Calculated properties

Calculations on ZrTi2PdSi4 in Pm (+1% biaxial strain in the (010) plane) with PET-OMat-S (machine-learned potential) yield a volume of 16 Å³ per atom.

Calculations on B1 HfC (+1.12% shear strain between [001] and [110]) with vdW-DF2 yield a theoretical band gap of 0.0 eV.

With PBE, we obtain for Li6CdCl8 in #225 a density of 2.534 g/cm³, a mean distance to the nearest neighbour of 2.618 Å, a lattice constant a of 10.47 Å and a mean distance from the Li site to its 6 nearest neighbours of 2.617 Å.

Calculations on Pb2SSe in #123 (-1.2% biaxial strain in the (001) plane) with PET-MAD-S 1.6 (machine-learned potential) yield an energy relative to the unstrained cell of 3.557 meV/atom and a mean in-plane stress, positive in tension of -1.742 GPa.

With HSE06, we obtain for B1 CdS (started as Pmmn) a theoretical band gap of 1.3 eV. Experimentally, CdS (phase not stated) has a band gap of 2.42 eV (direct, bulk).

Calculations on BN in #194 (+0.5% biaxial strain in the (0001) plane) with rVV10 yield an energy relative to the unstrained cell of 1.475 meV/atom and a mean in-plane stress, positive in tension of 5.110 GPa.

Calculations on Ge2SbScTe5 in #156 with rVV10 yield a lattice constant a of 4.268 Å, a lattice constant c of 17.19 Å, a density of 5.817 g/cm³, a mean distance to the nearest neighbour of 2.951 Å, a shortest distance from Te to its first shell of neighbours of 2.916 Å and a longest distance from Te to its first shell of neighbours of 3.162 Å.

Calculations on CdZnSe2 in #8 with PBEsol yield a theoretical band gap of 0.8 eV. In experiments on CdZnSe2 (alloy, F-43m), the band gap is 2.1 eV (experimental value quoted from Adachi's 2009 compilation).

With PW91, we obtain for HfTiC2 in #166 (-2.25% biaxial strain in the (0001) plane) a theoretical band gap of 0.0 eV.

With HSE06@PBE, we obtain for a two-dimensional crystal of GeBi2Te4 an ionization potential of 5.3 eV.

Calculations on CdPbSeTe in #156 with PET-MAD-S 1.6 (machine-learned potential) (remark: without LO-TO splitting) yield a top optical phonon of 160 cm⁻¹.

Calculations on cinnabar (HgS) in P3221 (-2% biaxial strain in the (0001) plane) with r2SCAN yield a mean electron mass of 0.52 electron masses. Experiment gives unstrained HgS (zinc blende, F-43m) an electron mass of 0.05 m_e.

With PBEsol, we obtain for KLaSiS4 in #11 (-0.5% uniaxial strain along [100]) a volume of 25 Å³ per atom.

With rev-vdW-DF2, we obtain for MoPt9 in #187 a density of states within about 0.2 eV of the Fermi level of 1.444 states/eV per atom.

Calculations on L10 NiFe with TPSS yield a net moment of 1.6 μB per atom. When Fe0.5Ni0.5 (alloy, Fm-3m) is measured, the saturation moment per atom is 1.56 μB (single crystal, 300 K, disordered, volume magnetization).

With r2SCAN+D3(BJ), we obtain for Rh2O3 in #167 (+1% biaxial strain in the (0001) plane) a hole mass (harmonic mean over directions) of 2.259 m_e, an energy relative to the unstrained cell of 2.139 meV/atom and a mean in-plane stress, positive in tension of 3.335 GPa.

Calculations on Al3InN4 in #8 (-1.5% uniaxial strain along [010]) with PBEsol (remark: doubtful) yield a hole mass (harmonic mean over directions) of 0.735 m_e.

Calculations on Cd2SbBr in R-3m with PET-OMat-S (machine-learned potential) yield an energy of formation of -0.3 eV per atom.

With WC, we obtain for Y2In3AlN6 in #8 (on the lattice of Y2Sc3AlN6) a mean electron mass of 0.10 electron masses.

Calculations on MoReS4 in #8 (+2.4% uniaxial strain along [010]) with LDA (VWN) yield a density of states within about 0.2 eV of the Fermi level of 0.502 states/eV per atom.

Calculations on CoMn3B2 in #42 with PBEsol (remark: doubtful: it includes the strain energy of another functional's geometry) yield an energy of formation of -0.4 eV per atom.

Calculations on CsLaFeTaO6 in #216 with r2SCAN yield a largest spin moment on one atom of 4.125 μB.

Calculations on LiHTa2O6 in #146 with vdW-DF yield a mean electron mass of 1.51 electron masses.

With PBE, we obtain for MgHg3O4 in P3m1 a lowest optical phonon at the zone centre (negative if imaginary) of -25.68 cm⁻¹.

With r2SCAN+D4, we obtain for Bi3SbSe3Te3 in #160 (remark: doubtful: it includes the strain energy of another functional's geometry) an energy of formation of -0.3 eV per atom.

Calculations on Ag2InGaO4 in #187 with PBE yield a density of 6.939 g/cm³, a mean distance to the nearest neighbour of 2.102 Å, a lattice constant a of 3.182 Å, a lattice constant c of 25.34 Å and a mean distance from the Ag site to its 2 nearest neighbours of 2.108 Å.

With PBEsol, we obtain for olivine LiFePO4 a volume of 10 Å³ per atom. As measured, it has a volume of 10.41 Å³/atom (diffraction).

With PBE, we obtain for MgZnZr4O10 in Amm2 a bulk modulus of 144 GPa.

With PBEsol, we obtain for Hf2ZrNbO8 in #38 a volume of 11 Å³ per atom.

With PBE, we obtain for Cd3Al in #187 an energy of formation of 0.1 eV per atom.

With PBEsol, we obtain for Cs2SnBrClI4 in #107 (+1.5% biaxial strain in the (001) plane) a mean electron mass of 0.27 electron masses.

With optB88-vdW, we obtain for rock-salt ZrN a density of states within about 0.2 eV of the Fermi level of 0.339 states/eV per atom and a mean Fermi velocity of 10.06 10⁵ m/s.